Within r2SCAN+SOC, Ti4IrRh (P4/mmm) is found to have a V/N of 15.2 Å³ per atom.

Ba2Ag2AsSb (P-6m2) was studied in PET-MAD-S 1.6+D3(BJ) (machine-learned potential), where its V/N equals 29.1 Å³ per atom.

Ca2Zn3Al (Cm) was studied in r2SCAN, where its V/N equals 21.1 Å³ per atom.

Within HSE06, Lu4C3 (I-43d) is found to have a V/N of 15.9 Å³ per atom.

Sc2Hf3Co2 (P-1) was studied in PET-OMat-S (machine-learned potential), where its V/N equals 19.2 Å³ per atom.

HfAgGe2 (P4/nmm) was studied in SevenNet-l3i5 (machine-learned potential), where its V/N equals 18.4 Å³ per atom.

K2In2I5Br (P1) was studied in PET-OMAD-S+D3(BJ) (machine-learned potential), where its V/N equals 38.4 Å³ per atom.

RuPdGa2 (Cmmm) was studied in PBEsol, where its V/N equals 13.8 Å³ per atom.

Within PBEsol, In4AlP4As (I-4m2) is found to have a V/N of 24.8 Å³ per atom.

NbSe2Cl2 (P-1) was studied in PET-OMat-S+D3(BJ) (machine-learned potential), where its V/N equals 23.1 Å³ per atom. Measurements on it find a volume of 23.68 Å³/atom (diffraction).

ScTi7Mo2Al6 (C2) was studied in PET-OMAD-S (machine-learned potential), where its V/N equals 15.9 Å³ per atom.

La2Sc2HfZrPt4 (C222) was studied in HSE06, where its V/N equals 23.0 Å³ per atom.

Within r2SCAN, TiTa5Ni2 (P-4m2) is found to have a V/N of 16.0 Å³ per atom.

Within PBEsol, Zr3NiLiCuAl3 (P-62c) is found to have a V/N of 16.2 Å³ per atom.

Within PBEsol, Ca6Mg2N (Fm-3m) is found to have a V/N of 29.5 Å³ per atom.

Rb4K8SbAsBi2 (Imm2) was studied in HSE06, where its V/N equals 45.6 Å³ per atom.

Within PET-MAD-S 1.6 (machine-learned potential), V2Pd2C (R-3m) is found to have a V/N of 12.4 Å³ per atom.

AuAg4In (P3m1) was studied in PBEsol, where its V/N equals 17.7 Å³ per atom.

Within PBEsol, ReCr5 (P-1) is found to have a V/N of 11.8 Å³ per atom.

Within HSE06, Ga4Al2PSb5 (R3) is found to have a V/N of 27.4 Å³ per atom.

Within PBEsol, MnAuAg (I4mm) is found to have a V/N of 16.0 Å³ per atom.

NaAgGa2Se4 (I-4) was studied in PBEsol, where its V/N equals 25.5 Å³ per atom.

A15 Ta3Si (Pm-3n) was studied in HSE06, where its V/N equals 16.6 Å³ per atom.

PdTeO3 (C2/m) was studied in rVV10 (remark: doubtful: a reported test of magnetic order or of stability may not show what is said of it), where its V/N equals 14.5 Å³ per atom.

Al3AsP2 (Cc) was studied in MACE-MPA-0 (machine-learned potential), where its V/N equals 21.5 Å³ per atom.

Within SevenNet-l3i5 (machine-learned potential), PdNiF6 (R-3) is found to have a V/N of 12.7 Å³ per atom.

Within r2SCAN+rVV10, Cr3Sn (Pm-3n) is found to have a V/N of 13.3 Å³ per atom.

Within PET-MAD-S 1.6+D3(BJ) (machine-learned potential), strontium nitride hydride (R-3m) is found to have a V/N of 19.4 Å³ per atom.

Within CHGNet 0.3.0 (machine-learned potential), MnBi2FeO6 (R-3) is found to have a V/N of 12.6 Å³ per atom.

Ti2SiGe3 (Pm) was studied in SG4, where its V/N equals 15.2 Å³ per atom.

Ru3Co3Cu2 (Pmm2) was studied in PBEsol, where its V/N equals 11.9 Å³ per atom.

Na2MgCoF6 (R3) was studied in CAM-B3LYP, where its V/N equals 11.7 Å³ per atom.